Computed values

Crystal	Space group	System	Functional	Remark	Result	experimental value
LiNi6Si4	P-6m2, hexagonal	-	r2SCAN meta-GGA	-	density ρ 6.00 g/cm3; formation energy with respect to competing phases 8 meV per atom; cohesive energy of the solid 4.87 eV atom⁻¹; DOS at EF 0.30 per eV per atom	-
ScNiCu	Cmcm, orthorhombic	-	G₀W₀@r²SCAN	-	G0W0 electron lifetime at 2 eV 4.9 fs; λ_IMFP of electrons at an energy of 2 eV (G0W0) 1.6 nm; λ_IMFP of electrons at an energy of 5 eV (G0W0) 0.44 nm; τh at 2 eV (G₀W₀) 5.1 fs; inelastic scattering length of holes at 2 eV in the G0W0 approximation 0.5 nm	-
AgGa5Te8	P-42m, tetragonal	temperature: 600, bands: hse06, carriers: electrons, doping: 19	strained cells' stresses (r²SCAN+rVV10)	-	longitudinal elastic constant supplied to AMSET 60 GPa	-
Hf2CoIn	P4/mmm	-	r2SCAN meta-GGA	-	enthalpy of formation -0.26 eV atom⁻¹	-
Ti4TaC4	I4/m, tetragonal	-	r²SCAN with the coupling to phonons	-	γ (r2SCAN) 13.72 mJ/(mol K²)	-
MgTiN2	R-3m, rhombohedral	-	r²SCAN, of the electrons alone, at long wavelengths	-	double refraction 0.795; n 3.161	-
RbKP3	Fmmm, orthorhombic	-	r2SCAN meta-GGA	-	shear modulus G 10 GPa; Young's modulus of elasticity 24 GPa	-
Cd3Se2S	Cc	(13-3) surface	r²SCAN+rVV10	-	surface energy σ 0.51 J/m2	-
Er5Ni3Al3Ge4	Pmmn, orthorhombic	(021)-oriented surface, treated as non-magnetic	r2SCAN meta-GGA	-	surface energy σ 1.47 J/m2	-
CdAlBiTe	Pca21, orthorhombic	-	r²SCANh	-	calculated direct gap Eg^dir 1.07 eV; calculated band gap in the presence of spin-orbit coupling 0.60 eV; density ρ 5.94 g/cm3; formation energy with respect to competing phases 8 meV per atom	-
YB2C2	P4/mbm	-	anisotropic Eliashberg theory in PBEsol	-	Tc obtained by solving the anisotropic Eliashberg equations 1.1 K	superconducting temperature = 1 K (by heat capacity, on a textured polycrystal)
Zr5Cu6	Cmmm, orthorhombic	-	r2SCAN meta-GGA	-	hyperbolic window width ΔE 0.00 eV; C* (CIE L*C*h) 10; lightness L* 80; redness (a*) 2; CIE 1976 colour parameter b* 9; minimum principal-axis plasma energy ħω_p,min 2.05 eV	-
Sr5W2N7	P-1, triclinic	-	r2SCAN meta-GGA	-	static dielectric constant κ 13.2	-
YPd5As	P4/mmm, tetragonal	-	a learned potential, harmonic, on a structure that the potential relaxed and DFT didn't	-	minimum optical mode frequency at Γ from a machine-learning force field (MLFF, imaginary modes negative) 100 1/cm; ML-potential frequency of the top Gamma-point phonon excluding the LO shift 238 1/cm; minimum phonon frequency over cell-doubling q-points with a machine-learned interatomic potential (negative values denote imaginary frequencies) 46 1/cm; largest imaginary phonon frequency from a machine-learning potential (given as negative, 0 if none) 0 1/cm; maximum phonon frequency (machine-learning potential) 253 1/cm; average phonon frequency from a machine-learning interatomic potential 150 1/cm	-
CaGa2O4	Pna21, orthorhombic	-	r²SCANh	-	net spin moment 0.00 Bohr magnetons per atom	-
LaMoO3	Pnma	-	Boltzmann equation in r²SCAN+U	without scattering by spins	r2SCAN+U Boltzmann-transport phonon thermal conductivity anisotropy factor (highest/lowest direction) at T = 300 K 1.07; lattice thermal conductivity along the least conductive direction at 300 K (BTE, r2SCAN+U) 5.00 W/(m·K); average lattice thermal conductivity at 300 K (r2SCAN+U) 5.21 W/(m·K)	-
Zr2N	P-31m, trigonal	(11-22)-oriented surface	r2SCAN meta-GGA	-	work function φ 3.09 eV	-
BaNd2O4	Pnma, orthorhombic	-	r2SCAN meta-GGA	-	static dielectric constant κ 23.1	-
gahnite (ZnAl2O4)	-	-	r2SCAN meta-GGA	-	V/N 9.4 Å3/atom	volume = 9.46 Å³/atom (diffraction)
wurtzite-stannite Cu2CdSiS4	-	(110)-oriented surface	r²SCAN+rVV10	-	surface energy σ 0.49 J/m2	-
Bi2OSe2	P4/nmm, tetragonal	-	a model fitted to full electron-phonon transport (PBEsol, on bands fitted to HSE06's, with spin-orbit coupling)	-	maximum n-type power factor (direction-averaged, from a model fitted to full matrix elements) 31 μW/(cm K²)	-
Hf3Se2	I4/mmm, tetragonal	-	G₀W₀@r²SCAN	-	reduction in band dispersion at EF by G₀W₀ corrections to r²SCAN 2 %; occupied quasiparticle bandwidth from one-shot GW on r2SCAN 7.30 eV; G0W0 quasiparticle weight at the Fermi level (r2SCAN starting point) 0.688	-
3R-NbS2	-	-	rev-vdW-DF2	-	enthalpy of formation -1.13 eV atom⁻¹	NbS2 (phase not stated): formation enthalpy = -356 kJ/mol (298.15 K)
ScTi2N3	I4/mmm, tetragonal	-	r2SCAN meta-GGA	-	density ρ 5.00 g/cm3; formation energy with respect to competing phases 26 meV per atom; DOS at EF 0.35 per eV per atom	-